DFT results

1. alpha-CdSO4 [Pmn21]: PBEsol volume 12.3 Å³ per atom [lab value: volume = 12.12 Å³/atom (diffraction)]
2. tetragonal CaBeSe2 [No. 122]: PBEsol formation energy -1.25 eV per atom
3. cubic perovskite SrWO3: HSE06 formation energy -2.31 eV per atom
4. tetragonal ScRhCu2 [No. 123]: r2SCAN (remark: without LO-TO splitting) highest zone-center phonon frequency 258 cm⁻¹
5. trigonal Sr3S2Te [No. 164]: r2SCAN lowest optical phonon at the zone centre (negative if imaginary) 76.22 cm⁻¹, mean lattice thermal conductivity at 300 K 4.084 W/(m K), lattice thermal conductivity across the c axis at 300 K 3.991 W/(m K), lattice thermal conductivity along the c axis at 300 K 4.271 W/(m K), mean lattice thermal conductivity at 300 K with a single isotope of each element 4.132 W/(m K)
6. tetragonal YNbSi [No. 129]: PBEsol density of states within about 0.2 eV of the Fermi level 1.029 states/eV per atom, elastic constant C11 123.2 GPa, elastic constant C12 139.3 GPa, elastic constant C13 68.73 GPa, elastic constant C33 191.4 GPa, elastic constant C44 65.46 GPa
7. trigonal Cd6S5Te [No. 156]: PET-OMat-S (machine-learned potential) (remark: without LO-TO splitting) highest zone-center phonon frequency 278 cm⁻¹
8. rhombohedral In2Ga2TiN5 [No. 160], with the lattice vectors of In2Ga2AlN5: rev-vdW-DF2 net magnetic moment 0.06 μB per atom
9. orthorhombic K2CuBi [No. 63]: HSE06 computed smallest direct gap 1.471 eV, hole mass (harmonic mean over directions) 1.155 m_e, shear modulus (Hill average) 8.04 GPa, Young's modulus (Hill average) 20.79 GPa, Poisson's ratio (Hill average) 0.293, longitudinal speed of sound in a polycrystal 2.563 km/s
10. rhombohedral Pb4SnSSe4 [No. 160]: BEEF-vdW hole mass (harmonic mean over directions) 0.149 m_e
11. monoclinic Ra3SrCa2Se3Te3 [No. 8]: r2SCAN hole mass (harmonic mean over directions) 0.494 m_e, highest zone-centre vibration of the computed cell 172.9 cm⁻¹, energy of mixing from RaSrSeTe and RaCaSeTe in the R3m structure 3.742 meV/atom
12. cubic perovskite CsYbCl3, +0.8% axial strain in the [110] direction: PBEsol (remark: doubtful) mean electronic relative permittivity 2.911, long-wavelength refractive index (mean over directions) 1.706
13. rhombohedral magnesium cyanamide [No. 166]: PBEsol lowest optical phonon at the zone centre (negative if imaginary) 257.2 cm⁻¹, mean lattice thermal conductivity at 300 K 23.44 W/(m K), lattice thermal conductivity across the c axis at 300 K 21.98 W/(m K), mean lattice thermal conductivity at 300 K with a single isotope of each element 24.16 W/(m K)
14. Mg2Si2As3P [C2]: PBEsol longitudinal speed of sound in a polycrystal 5.588 km/s, transverse speed of sound in a polycrystal 2.918 km/s, elastic Debye temperature 343.5 K
15. orthorhombic K2VI3F [No. 71]: HSE06 formation energy -1.82 eV per atom
16. trigonal strontium metatantalate [No. 162]: r2SCAN density 6.947 g/cm³, mean distance to the nearest neighbour 2.055 Å, lattice constant a 5.326 Å, lattice constant c 5.309 Å, shortest distance from Ta to another atom 1.992 Å
17. Li2CdGeS2Te2 [Fmm2]: PET-MAD-S 1.6 (machine-learned potential) shear modulus (Hill average) 15.82 GPa, Young's modulus (Hill average) 41.09 GPa, Poisson's ratio (Hill average) 0.299, longitudinal speed of sound in a polycrystal 3.633 km/s, transverse speed of sound in a polycrystal 1.947 km/s, elastic Debye temperature 219.2 K
18. TaPd [P4/nmm], +3% biaxial strain in the (001) plane, other dimensions held: PBEsol lowest optical phonon at the zone centre (negative if imaginary) 119.8 cm⁻¹
19. trigonal CrTiSi3C5 [No. 156], -0.5% (0001) biaxial strain: HSE06 net magnetic moment 0.20 μB per atom
20. monoclinic Ga2AlNAs2 [No. 8]: HSEsol volume 18.4 Å³ per atom
21. tetragonal RbKZnO2 [No. 107]: SevenNet-l3i5 (machine-learned potential) volume 22.9 Å³ per atom
22. rhombohedral ordered Sc0.5Al0.5N [No. 166]: optB88-vdW volume 9.9 Å³ per atom
23. tetragonal Mg4Mn4Si3Ge [No. 107], +1% axial strain in the [110] direction: r2SCAN+rVV10 (remark: not the ground state; doubtful: the cells may be in different spin or electronic states, so their differences needn't come from the stated change) density of states within about 0.4 eV of the Fermi level 0.531 states/eV per atom, spin polarisation near the Fermi level -10.09 %, largest spin moment on one atom 2.782 μB, energy relative to the unstrained cell 1.282 meV/atom, uniaxial stress, positive in tension 0.951 GPa
24. monoclinic ordered P2Se0.75S0.25 [No. 8]: PET-MAD-S 1.6+D3(BJ) (machine-learned potential) bulk modulus 28 GPa
25. trigonal TiMo2Se6 [No. 156], -1.5% (0001) biaxial strain: HSE06+D3(BJ) volume 18.8 Å³ per atom
26. Ti3Rh3Ni2B [P-62m]: MACE-MPA-0 (machine-learned potential) volume 12.9 Å³ per atom
27. tetragonal CuBiS2 [No. 122]: PBEsol volume 23.5 Å³ per atom [lab value: CuBiS2 (Pnma): volume = 21.85 Å³/atom (diffraction)]
28. monoclinic ordered Bi2Te0.75S2.25 [No. 6]: PET-OMAD-S+D3(BJ) (machine-learned potential) highest zone-centre vibration of the computed cell 272.6 cm⁻¹
29. orthorhombic Sc4CS2 [No. 65]: SevenNet-l3i5 (machine-learned potential) lowest optical phonon at the zone centre (negative if imaginary) 99.40 cm⁻¹
30. monoclinic As4O2S2TeSe [No. 8]: DD-r2SCANH computed smallest direct gap 1.693 eV
31. monoclinic BiRhI6 [No. 5], -2.25% axial strain in the [100] direction: r2SCAN+rVV10 computed smallest direct gap 1.411 eV
32. rhombohedral MgCaO2 [No. 166], -2.4% (0001) biaxial strain: r2SCAN energy relative to the unstrained cell 13.02 meV/atom, mean in-plane stress, positive in tension -7.856 GPa